DFT results

crystal; symmetry; system; functional; remark; result; measured
Mg3Zn2O5; I4/mmm; at 12 GPa; PET-OMat-S (machine-learned potential); -; "average κ_L at room temperature 16.95 W m-1 K-1; lattice thermal conductivity perpendicular to the c axis at room temperature 19.31 W m-1 K-1; isotopically pure lattice thermal conductivity κ_pure at room temperature, averaged over x, y and z 17.50 W m-1 K-1"; -
Cd3 O4 Sr1; #221; -; vdW-DF-C09; -; E_form -1.70 eV atom⁻¹; -
Hg2 Mg2 Se1 Te3; #42; -; DFT-PBEsol; -; m_e* 0.06 m_e; -
Cr1 Mo2 S2 Se4; #156; biaxial ε_∥ = -2%, (0001) plane; LDA+U; "not the ground state; doubtful: the gap is so narrow that the bands may be crossed or inverted"; calculated direct band gap 0.055 eV; -
As1 Cu1 Ga2 S2; #119; -; DFT-HSE06; -; calculated bandgap energy 1.14 eV; -
Zr2Sn3S7Se3; P3m1; -; r2SCAN+D3(BJ); -; E_form -1.03 eV atom⁻¹; -
Rh3 Ti1; #194; -; DFT-r2SCAN; -; cell volume per atom 14.0 Å³/atom; Rh3 Ti1 (Pm-3m): volume 13.96 Å³/atom (diffraction)
Mg1 Pb3 S4; #156; -; DFT (LDA); -; harmonic mean of the directional hole effective masses 0.711 m_e; -